Calculated properties

Task: estimate the DFT (PBE) result for sulfur on the iodine site (S_I) in trigonal Sr2H3I [P-3m1, trigonal] (1 of 4 replaced) (remark: doubtful: the moment doesn't fit the electron count, so bands are partly filled on this k-mesh).
Answer: cell spin magnetic moment 0.554 μB and largest local magnetic moment (spin contribution) 0.038 μB

Task: estimate the DFT (PBEsol) result for a neutral silicon-on-germanium antisite defect (Si_Ge) (site 3 of 5) in monoclinic ordered Si0.5Ge0.5 [Cm, monoclinic] (supercell size: 30 atoms).
Answer: average displacement of first-nearest-neighbor atoms away from the defect site -0.039 angstrom and maximum change in position of a host atom 0.041 angstrom

Q: What does DFT (r2SCAN) give for a (010)-oriented surface of orthorhombic Ca2CuO3 [Immm, orthorhombic] (slab thickness = 3.8 Å) (remark: doubtful: it includes the strain energy of another functional's geometry)?
A: The surface energy γ is 1.29 J/m^2.

Q: What does DFT (PBE) give for the (010) surface of Ag3Zn [C2/m] (8.5 Å film)?
A: The work function Φ is 4.24 eV.

Task: estimate the PET-OMAD-S (machine-learned potential) result for a (11-20)-oriented surface of hexagonal-diamond Ge (d_slab = 10.0 Å, hydrogen termination).
Answer: γ (relative to bulk and molecular H2) 0.328 J/m^2

Task: estimate the DFT (PBEsol) result for Sn substituting for Al in InAlO3 [R3c] (1 in 8).
Answer: lattice constant a 5.214 angstrom, c lattice constant 13.50 angstrom, mean distance between the dopant and its 6 nearest neighbours 2.068 angstrom and per-atom volume change ΔV/V0 3.716 %

Q: What does optB88-vdW give for orthorhombic PtSi [Pnma] (remark: doubtful: it includes the strain energy of another functional's geometry)?
A: The ΔEf is -0.55 eV/atom.
In experiments on it, the formation enthalpy is -0.62 eV/atom (298.15 K).

Task: estimate the DFT (r2SCAN) result for Al6As4SbP [C222].
Answer: lattice constant a 5.729 angstrom, cell parameter along the b axis 17.15 angstrom and c lattice constant 5.728 angstrom

Task: estimate the PET-MAD-S 1.6 (machine-learned potential) result for a (111)-oriented surface of cubic HfIr3 [Pm-3m, cubic] (slab thickness = 6.8 Å).
Answer: surface energy γ 2.84 J/m^2

Task: estimate the SevenNet-0 (machine-learned potential) result for orthorhombic TiNiGe2 [Pmn2_1, orthorhombic] (remark: doubtful: it relaxed to a cell whose proportions differ from the given one's by over 8%).
Answer: ΔEf -0.45 eV/atom

Task: estimate the DFT (LDA) result for chlorine on the oxygen site (Cl_O) (site 1 of 4) in rhombohedral Mg6CdO7 [R-3m, rhombohedral] (dopant: Cl, 4.76%) (remark: doubtful).
Answer: cell spin magnetic moment 0.000 μB and largest local magnetic moment (spin contribution) 0.000 μB

Task: estimate the DFT (PBE) result for a (110)-oriented surface of tetragonal MgHf2N3I [P4/mmm, tetragonal] (slab thickness = 9.0 Å).
Answer: density of electronic states g(E) within roughly 0.2 eV on either side of the Fermi level 0.255 states/eV per atom

Task: estimate the MACE-MPA-0 (machine-learned potential) result for a sheet of hexagonal GaSe [P-6m2, hexagonal] (1 ML) (remark: doubtful: it includes the strain energy of another functional's geometry).
Answer: ΔEf -0.61 eV/atom

Task: estimate the rev-vdW-DF2 result for a sheet of monoclinic ordered W0.5Mo0.5SeTe [Cm, monoclinic] (1 ML).
Answer: calculated Eg 1.28 eV

Task: estimate the r2SCAN+D4 result for a (001)-oriented surface of stishovite (SiO2) (slab thickness = 6.7 Å).
Answer: E_vac − E_VBM 7.28 eV
Experimentally, SiO2 (amorphous) has an ionisation energy of 9.4 eV.

Q: What does MACE-MPA-0 (machine-learned potential) give for hexagonal AlB3N4 [P6_3mc, hexagonal]?
A: The E_mix (ref. AlN and BN, both P63mc) is 233.5 meV per atom.

Task: estimate the r2SCAN+D3(BJ) result for a neutral arsenic-on-phosphorus antisite defect (As_P) (site 2 of 2) in rhombohedral In7P2As5 [R3m, rhombohedral] (vs. pure elements, 42 atoms/cell) (remark: doubtful: it includes the strain energy of another functional's geometry).
Answer: formation energy -0.08 eV

Task: estimate the PBE+D3(BJ) result for Bi2SbAsS4I4 [Pm].
Answer: V/N 28.9 A^3/atom

Task: estimate the DFT (PBE) result for a sheet of NbWTe4 (remark: doubtful).
Answer: density of electronic states g(E) within roughly 0.4 eV on either side of the Fermi level 0.560 states/eV per atom

Task: estimate the LAK result for a (0001) film of MgTiO3 (about 9 Å thick).
Answer: E_vac − E_VBM 4.64 eV

Q: What does DFT (PBE) give for a (110)-oriented surface of 3C-SiC (d_slab = 7.8 Å, hydrogen termination)?
A: The distance between the slab's top and bottom atomic planes, not counting H is 6.161 angstrom and the smallest separation between two non-hydrogen atoms is 1.875 angstrom.

Task: estimate the DFT (r2SCAN) result for a (100)-oriented surface of monoclinic TiGeSi [C2/c, monoclinic] (slab thickness = 10.6 Å).
Answer: density of electronic states g(E) within roughly 0.2 eV on either side of the Fermi level 0.454 states/eV per atom

Task: estimate the DFT (PBE) result for phosphorus on the tellurium site (P_Te) (site 1 of 4) in monoclinic ordered CdS0.2Te0.8 [Cm, monoclinic] (1 of 12 replaced).
Answer: ΔE_sub 1.47 eV

Task: estimate the DFT (PBE) result for rhombohedral ordered PbS0.5Se0.5 [R-3m, rhombohedral].
Answer: ΔEf -0.56 eV/atom